At the GW (G0W0@PBE) level, cubic perovskite PbSnO3 in Pm-3m shows a theoretical energy band gap of 2.74 eV. As measured, PbSnO3 (Fd-3m) has a band gap of 2.8 eV (powder, UV-vis diffuse reflectance).
According to LDA, ordered Ta0.5Nb0.5Mo in #47 has a volume of 16.0 Å^3/atom.